DFT results

Crystal; Symmetry; Case; experiment; Functional; Remark; Result
VWCN; P3m1; +0.8% uniaxial strain along [11-20]; -; PBEsol; doubtful; "electron-phonon coupling constant λ 0.121; electronic MFP λe (T = 300 K) 15.43 nm"
InMoCa2N; #123; -; -; r2SCAN; doubtful; highest spin moment of any atom 1.110 μB
Tl2MgSiSe4; #121; (001) in-plane biaxial strain of -1%; -; PBEsol; -; "E_strained − E_unstrained 0.953 meV atom⁻¹; average in-plane stress (tensile positive) -0.609 GPa"
Zn2HgTe3; #44; -; -; Stillinger-Weber (force field); -; frequency of the lowest Γ-point optical mode (negative values denote imaginary frequencies) 54.12 cm-1
Nb3Mo5; #123; -; -; PET-OMAD-S (machine-learned potential); -; frequency of the lowest Γ-point optical mode (negative values denote imaginary frequencies) 67.99 cm-1
Sc2LuF9; #148; -; -; PBEsol; -; "average electronic part of the relative permittivity 2.691; mean long-wavelength refractive index 1.640; ne − no 0.007"
AlGaAg2Zr2; #187; -; -; PBEsol; -; formation energy per atom -0.34 eV per atom
Sb2GeO5; #36; -; -; r2SCAN; -; V/N 14.4 A^3/atom
GaInN2; #115; at 10 GPa; In0.5Ga0.5N (alloy, wurtzite, P63mc): band gap = 1.75 eV (film, 295 K, optical absorption); PBEsol; -; calculated band gap 0.50 eV
BiYCd2O6; #146; -; -; PET-OMat-S (machine-learned potential); -; frequency of the lowest Γ-point optical mode (negative values denote imaginary frequencies) 86.74 cm-1
C2HgN2S2; #12; at 0.5 GPa; "C2HgN2S2 (C2/m): a = 10.878, b = 4.042, c = 6.435 Å (single crystal, single-crystal diffraction, on the paper's own axes); C2HgN2S2 (C2/m) at ambient pressure: density = 3.71 g/cm³"; HSE06+D3; -; "length of lattice vector a 10.84 Å; length of lattice vector b 3.992 Å; unit-cell parameter c 6.421 Å; mass per unit volume 3.797 g/cm^3; mean nearest-neighbour distance 1.481 Å; shortest Hg nearest-neighbour distance 2.416 Å"
chalcopyrite AGSe; -; under uniaxial strain of +0.8% in the [110] direction; unstrained AgGaSe2 (I-42d): highest zone-centre phonon = 254.8 cm⁻¹ (Raman scattering); PBEsol; without LO-TO splitting; maximum zone-center phonon frequency (no LO-TO splitting) 237 cm-1
Zn3Ni2Co; #123; -; -; HSE06; -; compression modulus 159 GPa
SrFeOsO6; P312; -; -; PBEsol+U+SOC; doubtful; "highest spin moment of any atom 2.451 μB; max. abs. orbital moment on a single atom 0.093 μB"
InHg2AgSeS3; #8; -; -; r2SCAN; -; "mass per unit volume 6.350 g/cm^3; mean nearest-neighbour distance 2.524 Å; length of lattice vector a 8.447 Å; length of lattice vector b 8.440 Å; unit-cell parameter c 7.207 Å; cell angle beta (conventional cell) 125.6 °"
ZrHfGeN; #187; -; -; PBEsol; -; intrinsic resistivity at 300 K 18.1 μΩ·cm
Sc2Cu2S3Te; #5; -; -; vdW-DF3-opt2; -; formation energy per atom -1.19 eV per atom
magnesium orthotitanate; #164; -; Mg2TiO4 (alloy, Fd-3m): highest zone-centre phonon = 728 cm⁻¹ (Raman spectroscopy); PBEsol; without LO-TO splitting; maximum zone-center phonon frequency (no LO-TO splitting) 757 cm-1
Mg2C3; Pnnm; -3.6% biaxial strain in the (001) plane, other dimensions held; -; r2SCAN; without LO-TO splitting; maximum zone-center phonon frequency (no LO-TO splitting) 1819 cm-1
CdZn3Se4; #215; -; -; LDA; doubtful: it includes the strain energy of another functional's geometry; formation energy per atom -0.61 eV per atom
Ta2LiRbO6; #25; -; -; PBEsol; -; "frequency of the lowest Γ-point optical mode (negative values denote imaginary frequencies) 76.29 cm-1; average electronic part of the relative permittivity 5.061; direction-averaged lattice contribution to the thermal conductivity at room temperature 9.059 W/(m K); mean κ_lat of the monoisotopic crystal at room temperature 9.095 W/(m K); mean long-wavelength refractive index 2.250"
InZrMg2; #123; -; -; PBEsol; -; V/N 21.7 A^3/atom
PtTiS2Se2; #164; at 3 GPa; -; BEEF-vdW; -; frequency of the lowest Γ-point optical mode (negative values denote imaginary frequencies) 39.88 cm-1
Ba3In2P4; C2/c; -; -; r2SCAN; -; "length of lattice vector a 14.06 Å; length of lattice vector b 10.91 Å; unit-cell parameter c 7.134 Å; mass per unit volume 4.643 g/cm^3; mean nearest-neighbour distance 2.785 Å; cell angle beta (conventional cell) 90.37 °"